GaN8Sc4Y3 (Pmmm, orthorhombic), +2% strain applied along the [100] axis by r2SCAN => E_strained − E_unstrained 4.792 meV atom⁻¹, uniaxial normal stress (compression negative) 6.113 GPa
Al2ScN3 (P3m1), +4.5% uniaxial strain along [1-100] by PBEsol => E_strained − E_unstrained 15.54 meV atom⁻¹, uniaxial normal stress (compression negative) 9.442 GPa
Cs2F2GaH4Li (C2/m, monoclinic), +2% uniaxial deformation along [001], cell otherwise fixed by PBEsol => E_strained − E_unstrained 1.122 meV atom⁻¹, uniaxial normal stress (compression negative) 1.101 GPa
CdHgSSe (Pmm2, orthorhombic) by r2SCAN => volume 27.4 A^3/atom
InMnO3 (P63/mmc), -1.6% biaxial strain in the (0001) plane by PBEsol (remark: not the ground state) => net spin moment 0.73 μB/atom
Au3Eu (Fm-3m, cubic) by LDA => net spin moment 1.67 μB/atom
InLiMoO4 (Cm, monoclinic) by PBE => reciprocal of the direction-averaged inverse hole effective mass 1.336 m₀
KAuCl2 (Amm2) by PBEsol => volume 25.1 A^3/atom
Li2MgSn (Fm-3m, cubic), lattice parameters set to Li2MgPb values by PET-MAD-S 1.6 (machine-learned potential) => lowest ω_opt(Γ) (< 0 if imaginary) 120.1 cm^-1
PbSnSbCl (Amm2) by SCAN => calculated band-gap energy 0.00 eV
wurtzite BP (P63mc) by RPBE => volume 12.1 A^3/atom; vs experiment: BP (F-43m): volume 11.68 Å³/atom (diffraction)
Mo3P2Ru3 (Pm, monoclinic), at p = 4 GPa by LDA => calculated band-gap energy 0.00 eV
AuBr4Na3 (I4/mmm, tetragonal) by PBE => conduction-band effective mass 0.40 m₀
N7NbTi4Zr2 (R-3m, rhombohedral), under biaxial strain of +1.5% in the (0001) plane, other dimensions fixed by PBE => mean nearest-neighbor separation 2.201 Å, smallest first-neighbour distance of zirconium 2.263 Å, maximum distance from Zr to its first-shell neighbors 2.272 Å
Cr2O7Rb2Sb2 (C2/m, monoclinic) by PBE+U => a-axis length 10.09 Å, unit-cell parameter b 6.279 Å, length of lattice vector c 8.497 Å, angle β between the conventional lattice vectors a and c 91.40 degrees
BaCaO6Zr2 (P4/mmm, tetragonal) by PBE => volume 14.7 A^3/atom